DFT results

With HSE06 hybrid DFT, we obtain for a (001) slab of TiTaMo2 (Cmcm, No. 63) (film thickness 9.0 Å) a theoretical band gap of 0.00 eV. Calculations on ZnAu2F8 (P21/c) with HSE06 hybrid DFT yield a theoretical widest gap near the Fermi level of 3.920 eV and a theoretical gap between filled and empty levels of 3.920 eV. With DD-r²SCANH, we obtain for chalcopyrite silver indium telluride a theoretical widest gap near the Fermi level of 1.040 eV and a theoretical gap between filled and empty levels of 1.040 eV. As measured, it has a band gap of 0.96 eV (chalcopyrite). With DFT (PBEsol), we obtain for Ti2TaMo2 (R-3m, No. 166) a density of states within about 0.4 eV of the Fermi level of 1.125 states/eV per atom. With DFT-LDA, we obtain for BaTiAs2O8 (P-3) a volume of 13.7 Å³/atom. Calculations on the (010) surface of In4AlP2Sb3 (Imm2) (8.8 Å film) with HSE06 hybrid DFT yield a surface energy of 0.50 J/m2. With vdW-DF2, we obtain for CsTiO6I (P312, No. 149) (remark: doubtful) a hole mass (harmonic mean over directions) of 3.163 m_e. Calculations on Rb2CaBr4 (C2/m, No. 12) with PET-MAD-S 1.6 (machine-learned potential) yield a bulk modulus of 16 GPa. With r²SCAN+SOC, we obtain for a (11-20) slab of ZrNb3C3 (R3m, No. 160) (film thickness 6.3 Å) a work function of 3.37 eV. With HSE06 hybrid DFT, we obtain for NaMg2AlSe3S (Cm, No. 8) a volume of 25.4 Å³/atom. With HSE06 hybrid DFT, we obtain for neutral oxygen in an interstitial position in Ta4V2C3 (P3m1, No. 156) (calculated in a cell of 36 atoms) a density of states within about 0.4 eV of the Fermi level of 0.331 states/eV per atom. With r²SCAN+rVV10, we obtain for the neutral oxygen vacancy (site 1 of 3) in Sr2MnGe2O7 melilite (calculated in a cell of 48 atoms) a theoretical widest gap near the Fermi level of 1.936 eV and a theoretical gap between filled and empty levels of 1.936 eV. Experiment gives undoped Sr2MnGe2O7 (P-421m) a band gap of 3.5 eV (powder, diffuse reflectance). With r2SCAN meta-GGA, we obtain for a sheet of Hf2TiS4Se2 an ionization energy of 6.10 eV. With DFT (PBEsol), we obtain for the neutral nickel vacancy in MgNi4P2 (P4_2/mnm, No. 136) (28-atom supercell, referenced to the pure elements) a defect formation energy of 1.49 eV. Calculations on InGa3Al3As7 (Cm, No. 8) with r2SCAN meta-GGA yield a lattice constant a of 7.022 Å, a lattice constant b of 4.054 Å and a lattice constant c of 23.33 Å. Calculations on a (11-20) slab of Hg3S2Se (P3m1, No. 156) (film thickness 6.3 Å) with r²SCAN+D4 yield an electron affinity of 4.60 eV. Calculations on a (11-20) slab of palladium(II) selenide (thickness: approx. 11 Å) with DFT (PBEsol) yield a density of states within about 0.2 eV of the Fermi level of 0.474 states/eV per atom. With DFT (PBEsol), we obtain for a (110) slab of BaScAuTe3 (Cmcm, No. 63) (film thickness 8.3 Å) a mean distance to the nearest neighbour of 2.828 Å, a distance between the film's outermost nuclei of 6.918 Å and a shortest distance between two atoms of 2.635 Å. With r²SCAN+D3(BJ), we obtain for a palladium atom occupying a cadmium lattice site in Cd2GeAs4 (Pnma, No. 62) (1 in every 8 substituted) a substitution energy of 0.42 eV. Calculations on an indium atom occupying a cadmium lattice site in ordered Cd0.4Zn0.6O (R-3m, No. 166) (1 in every 8 substituted) with PET-OMat-S (machine-learned potential) yield a substitution energy of -0.38 eV. With PET-OMat-S (machine-learned potential), we obtain for ordered Pb2MgGeSe0.5S3.5 (Fmm2, No. 42) a volume of 23.5 Å³/atom. Calculations on Ta substituting for W in Nb4W2RuCu (R-3m) (1 in 8) with optB88-vdW yield a density of states within about 0.4 eV of the Fermi level of 0.621 states/eV per atom. With SevenNet-l3i5 (machine-learned potential), we obtain for Ca2LaBiO6 (R-3) a shear modulus (Hill average) of 52.01 GPa, a Young's modulus (Hill average) of 132.8 GPa, an elastic constant C11 of 186.4 GPa, an elastic constant C12 of 82.40 GPa, an elastic constant C13 of 55.55 GPa and an elastic constant C33 of 147.3 GPa. With HLE17, we obtain for a tungsten atom occupying a magnesium lattice site in dimagnesium carbide (Fm-3m, No. 225) (1 in every 32 substituted) (remark: doubtful: the moment doesn't fit the electron count, so bands are partly filled on this k-mesh) a net spin moment of the cell of 3.704 μB and a largest spin moment on one atom of 1.756 μB. With DFT (PBEsol), we obtain for a neutral Sn vacancy in PtSnTe (Pca21) (24-atom cell) a density of states within about 0.4 eV of the Fermi level of 0.291 states/eV per atom. With r2SCAN meta-GGA, we obtain for HfVCo2Si2 (Pmn21) a mean distance from V to its 16 nearest neighbours of 2.872 Å. With DFT (PBEsol), we obtain for a (110) slab of ZrPtZnIn (F-43m, No. 216) (film thickness 6.9 Å) a density of states within about 0.2 eV of the Fermi level of 0.643 states/eV per atom. With r2SCAN meta-GGA, we obtain for a (110) film of Ru4RhAl5 (about 9 Å thick ({310} on the underlying cubic axes)) a density of states within about 0.2 eV of the Fermi level of 0.775 states/eV per atom. Calculations on a neutral sulfur-on-selenium antisite defect in ordered InGaS1.5Se1.5 (R3, No. 146) (40-atom supercell, referenced to the pure elements) with r2SCAN meta-GGA yield a defect formation energy of -0.27 eV. With optB86b-vdW, we obtain for a (001) slab of TiCoAl (Cmcm, No. 63) (film thickness 6.0 Å) a density of states within about 0.2 eV of the Fermi level of 0.913 states/eV per atom. Calculations on a tin atom occupying a platinum lattice site (site 2 of 2) in FePt3 (P4/mmm, No. 123) (1 in every 24 substituted) with r²SCAN+rVV10 yield a density of states within about 0.4 eV of the Fermi level of 0.649 states/eV per atom, a spin polarisation near the Fermi level of 3.18 %, a net spin moment of the cell of 0.365 μB and a largest spin moment on one atom of 3.625 μB. With DFT-LDA, we obtain for neutral oxygen in an interstitial position in NaIn3 (Pm-3m, No. 221) (32-site supercell, μ_In at the In-rich limit) (remark: doubtful: it includes the strain energy of another functional's geometry) a defect formation energy of -2.43 eV.